Simulation summary

Within an estimate of Ce³⁺'s light (r²SCAN+U ΔSCF and a learned potential's force constants), Lu3YO6 (space group Ia-3) is found to have an estimated Ce³⁺ Stokes shift of 0.41 eV and an estimated FWHM of each of the two Ce³⁺ emission bands at 300 K of 277 meV.